Calculated properties

Within vdW-DF-C09, InAlAsSb (space group R3m) is found to have a ΔEf of -0.15 eV per atom.
Au4InAg (space group R3) (+2% biaxial strain in the (0001) plane) was studied in GGA-PBEsol, where its unit cell dimension a equals 5.145 Å, its cell length c equals 14.08 Å, its crystallographic density Dx equals 15.60 g/cm^3, its average nearest-neighbor distance equals 2.898 Å, its smallest first-neighbour distance of indium equals 2.901 Å and its maximum distance from In to its first-shell neighbors equals 2.970 Å.
Within DFT-LDA, BaCaSn₂O₆ (space group P4/mmm) (-2.4% biaxial (001) strain at constant perpendicular cell length) (remark: doubtful) is found to have an E_strain of 22.73 meV/atom.
Within GGA-PBEsol, Nb3AsP2 (space group C2) is found to have a ΔEf of -0.98 eV per atom.
Tb8Gd4Co5Bi (space group Immm) was studied in PBE+U, where its unit cell dimension a equals 9.496 Å, its length of lattice vector b equals 9.581 Å and its cell length c equals 9.980 Å.
TaVGe₂Si₂ (space group Cm) was studied in GGA-PBEsol, where its average V-site bond length (10 nearest neighbors) equals 2.641 Å.
Hf₃ZrTiN₅ (space group Imm2) (biaxial ε∥ = -0.75%, (001) plane) was studied in r²SCAN, where its maximum distance from Zr to its first-shell neighbors equals 2.306 Å and its strain perpendicular to the (001) plane equals 0.519 %.
Within PET-MAD-S 1.6 (machine-learned potential), CdHg₂SeTe₂ (space group P3m1) is found to have an isotropic shear modulus μ (Hill approximation) of 10.50 GPa, a VRH-averaged elastic modulus E of 28.99 GPa, an elastic modulus C11 of 61.32 GPa, an elastic modulus C12 of 31.39 GPa, an elastic modulus C13 of 27.29 GPa and an elastic modulus C33 of 68.55 GPa.
Within GGA-PBE, TaVS5 (space group I4mm) is found to have an electronic DOS in a window of about ±0.2 eV centered on the Fermi energy of 0.578 states/eV per atom.
α-Sn (space group Fd-3m) was studied in DFT-LDA (remark: doubtful), where its electronic DOS in a window of about ±0.2 eV centered on the Fermi energy equals 0.102 states/eV per atom.
Within GGA-PBEsol, Ag2CO3 (space group P21/m) (+3% biaxial strain in the (100) plane) is found to have a lowest optical-branch frequency at the BZ center (negative for an imaginary mode) of 22.13 cm-1.
Within rev-vdW-DF2, Ge3BiGaTe6 (space group R3m) (-2.4% biaxial strain in the (0001) plane) is found to have a strain perpendicular to the (0001) plane of 2.953 %.
Within GGA-PBEsol, SnSi5 (space group I-4m2) is found to have a unit cell dimension a of 3.964 Å, a cell length c of 16.91 Å, a crystallographic density Dx of 3.239 g/cm^3, an average nearest-neighbor distance of 2.404 Å, a smallest first-neighbour distance of tin of 2.545 Å and a maximum distance from Sn to its first-shell neighbors of 2.545 Å.
Ca₃Ag₃PAs₂ (space group P6̄) (biaxial ε∥ = +1.2%, (0001) plane) was studied in MACE-MPA-0 (machine-learned potential), where its E_strain equals 2.254 meV/atom and its avg. in-plane stress (+ = tension) equals 1.381 GPa.
wurtzite InSb (space group P63mc) was studied in PBE+D3, where its average volume per atom equals 35.9 Å³/atom. As measured, InSb (F-43m) has a volume of 34.12 Å³/atom (diffraction).
LuCr₆Ga₆ (space group P6/mmm) was studied in GGA-PBE, where its unit cell dimension a equals 5.042 Å and its cell length c equals 8.675 Å.
CoAu₂Ag (space group Pmm2) (+1.5% biaxial (001) strain at constant perpendicular cell length) was studied in GGA-PBE (remark: doubtful), where its electronic DOS in a window of about ±0.2 eV centered on the Fermi energy equals 1.105 states/eV per atom and its E_strain equals 8.436 meV/atom.
An atomically thin sheet of InSbSe₃ was studied in HSEsol (remark: doubtful), where its conduction band minimum below the vacuum level equals 5.13 eV.
VCl₃ (space group R3̄) (at 6 GPa) was studied in DFT-LDA, where its magnetic moment equals 0.50 Bohr magnetons per atom.
Ta3Nb2C5 (space group Cm) was studied in GGA-PBEsol, where its electronic DOS in a window of about ±0.2 eV centered on the Fermi energy equals 0.805 states/eV per atom.
Within GGA-PBE, CaSn₂CdO₄ (space group Pm) is found to have an average volume per atom of 19.7 Å³/atom.
zinc-blende CuCl (space group F-43m) (+4.5% uniaxial strain along [110]) was studied in GGA-PBEsol, where its lowest optical-branch frequency at the BZ center (negative for an imaginary mode) equals 145.8 cm-1.
CeNi₄Si (space group Cmmm) was studied in optB86b-vdW (remark: doubtful: it includes the strain energy of another functional's geometry), where its ΔEf equals -0.58 eV per atom.
SiC (space group P3m1) was studied in GGA-PBEsol, where its calculated smallest direct gap equals 2.749 eV. As measured, SiC (3C, F-43m) has a smallest direct gap of 5.8 eV (X5v-X1c critical point transition, assigned with band calculation, reflectivity).
Within GGA-PBE, TaVO5 (space group C2/m) (+2% biaxial strain in the (001) plane, other dimensions held) is found to have an average nearest-neighbor distance of 1.791 Å, a smallest first-neighbour distance of tantalum of 1.828 Å and a maximum distance from Ta to its first-shell neighbors of 2.198 Å.
Pt₂Al₃ (space group P3̄m1) was studied in GGA-PBEsol, where its crystallographic density Dx equals 9.862 g/cm^3, its average nearest-neighbor distance equals 2.514 Å, its unit cell dimension a equals 4.202 Å, its cell length c equals 5.187 Å and its average Pt-site bond length (11 nearest neighbors) equals 2.696 Å. In the lab, it shows a = 4.208, c = 5.172 Å (Ni2Al3 type). In the lab, Pt2Al3 (phase not stated) shows a density of 9.862 g/cm³ (phase stable below 1794 K, X-ray).
Within DFT-LDA, rock-salt NbN is found to have an electronic DOS in a window of about ±0.2 eV centered on the Fermi energy of 0.475 states/eV per atom.
Within r²SCAN+D4, Ga₂AlSb₃ (space group C2/m) (biaxial ε∥ = +1%, (001) plane) is found to have an electronic DOS in a window of about ±0.2 eV centered on the Fermi energy of 0.330 states/eV per atom.
Mn2SnMoO7 (space group Cm) was studied in DFT-LDA, where its average volume per atom equals 13.4 Å³/atom.
Pd₄VSi (space group Pmmn) was studied in MACE-MPA-0 (machine-learned potential) (remark: not the ground state), where its average volume per atom equals 14.6 Å³/atom.
A sheet of ZrSnSe4 was studied in GGA-PBE, where its electronic DOS in a window of about ±0.2 eV centered on the Fermi energy equals 0.197 states/eV per atom.
Within GGA-PBE, Fe₃C₄ (space group Fd3̄m) (cell parameters taken from Fe₃O₄) is found to have an electronic DOS in a window of about ±0.4 eV centered on the Fermi energy of 0.794 states/eV per atom, a degree of spin polarisation around EF of 10.46 % and a highest spin magnetic moment among all atomic sites of 1.728 μ_B.